First-principles data

| compound | symmetry | system | functional | remark | result | experiment |
|---|---|---|---|---|---|---|
| Cd2Hg3Se3Te2 | Cm | Cl substituting for Se (site 3 of 3), 1 in 9 | PBEsol+D3(BJ) | doubtful: it includes the strain energy of another functional's geometry | substitution energy -0.1 eV | - |
| SnGa₃Ag₁₂ | #123 | point defect Pb_Ga (site 2 of 2), substitution level 1/6 | DFT (r2SCAN) | - | near-Fermi-level density of states (DOS, window half-width ≈ 0.4 eV) 0.299 states/eV per atom | - |
| IrTi | #63 | (010)-oriented surface, 12.2 Å slab | DFT (r2SCAN) | - | near-Fermi-level density of states (DOS, window half-width ≈ 0.4 eV) 0.886 states/eV per atom | - |
| GaIrSc | #62 | (100)-oriented surface, 12.6 Å slab | r2SCAN+rVV10 | - | vacuum work function 3.2 eV | - |
| rhombohedral CdUO₄ | - | point defect Tl_Cd, substitution level 1/4 | PET-OMat-S (machine-learned potential) | - | substitution energy 1.4 eV | - |
| Cu₃BaO₄ | #65 | point defect Sb_Cu (site 2 of 2), substitution level 1/12 | DFT-PBEsol | doubtful: the moment doesn't fit the electron count, so bands are partly filled on this k-mesh | near-Fermi-level density of states (DOS, window half-width ≈ 0.4 eV) 0.308 states/eV per atom; spin polarization near the Fermi level -2.72 %; total spin moment m_s of the cell 0.919 μ_B; largest on-site spin moment 0.309 μ_B | - |
| CdI₂ (cadmium iodide) | #164 | - | PBEsol+D3(BJ) | - | computed minimum direct band gap 2.387 eV | CdI2 (P63mc): smallest direct gap 3.8 eV (at an unstated temperature, by optical reflectivity, on a single crystal) |
| AlPdPt₂ | #69 | point defect Pd_Pt⁰ (12-fold site), 32-atom supercell | DFT-PBEsol | - | near-Fermi-level density of states (DOS, window half-width ≈ 0.4 eV) 0.557 states/eV per atom | - |
| GeP (germanium phosphide) | - | point defect As_P in a sheet, substitution level 1/18 | HSEsol | - | computed largest spacing between adjacent energy levels near the Fermi level 1.912 eV; computed E_gap (HOMO-LUMO) 1.912 eV | - |
| ZnCu₆Au₅ | #71 | - | AM05 | - | near-Fermi-level density of states (DOS, window half-width ≈ 0.4 eV) 0.288 states/eV per atom | - |
| Ga₂Cu₃Y | #65 | point defect Zn_Cu (8-fold site), substitution level 1/18 | DFT-PBEsol | - | near-Fermi-level density of states (DOS, window half-width ≈ 0.4 eV) 0.352 states/eV per atom | - |
| Al₂BaGe₂ | #69 | - | DFT-PBEsol | - | θ_D^el 276.1 K | - |
| NbWTi2O8 | Pmmm | Hf substituting for Ti (site 1 of 2), 1 in 6 | DFT (r2SCAN) | - | cell length a 2.945 Å; lattice parameter b 6.659 Å; unit cell dimension c 6.848 Å; mean distance between the dopant and its 6 nearest neighbours 2.073 Å; change in cell volume per atom 1.681 % | - |
| Sr3CaAl8 | P3m1 | Pb substituting for Al (site 1 of 4), 1 in 24 | DFT (r2SCAN) | - | near-Fermi-level density of states (DOS, window half-width ≈ 0.4 eV) 0.458 states/eV per atom | - |
| Hf₅C₄N | #12 | point defect Vac_Hf⁰ (next to 4 C and 2 N), 30-atom cell, chemical potentials of the pure elements | DFT-PBEsol | - | defect formation enthalpy ΔH_f 7.8 eV | - |
| USeO₅ | #11 | ultrathin sheet, 1L | HSE06+D3(BJ) | - | ionization energy 8.3 eV | - |